monoclinic BiScO4 in P2/c, no. 13 / HSEsol / average volume per atom: 12.2 Å3/atom
rhombohedral Ba2LuBiO6 in R-3, no. 148 / r²SCAN / average volume per atom: 15.5 Å3/atom
Mg2CdZnSe4 in I-42m / r²SCANh / average volume per atom: 25.9 Å3/atom
orthorhombic TaNbB2 in Amm2, no. 38 / r²SCAN / average volume per atom: 11.3 Å3/atom
Ba2LaCu2NbO8 in I4/mcm / PBE0 / average volume per atom: 13.5 Å3/atom
tetragonal Co4NiCd5 in P4/mmm, no. 123 / r²SCAN / average volume per atom: 15.5 Å3/atom
orthorhombic InS in Pnnm / r²SCAN+U+rVV10 / average volume per atom: 23.7 Å3/atom [expt.: volume = 23.29 Å³/atom (diffraction)]
orthorhombic CuAlSnS4 in Imma, no. 74 / r²SCAN / average volume per atom: 19.0 Å3/atom